At the PBE+D3 level, zinc-blende carborundum (+3% biaxial strain in the (111) plane) shows a volume per atom of 11.0 Å3/atom. Experimentally, unstrained SiC (F-43m) has a volume of 10.35 Å³/atom (diffraction). According to LAK, RuCo2NiSi8 (P4/mmm) (at 4 GPa) has a volume per atom of 13.2 Å3/atom.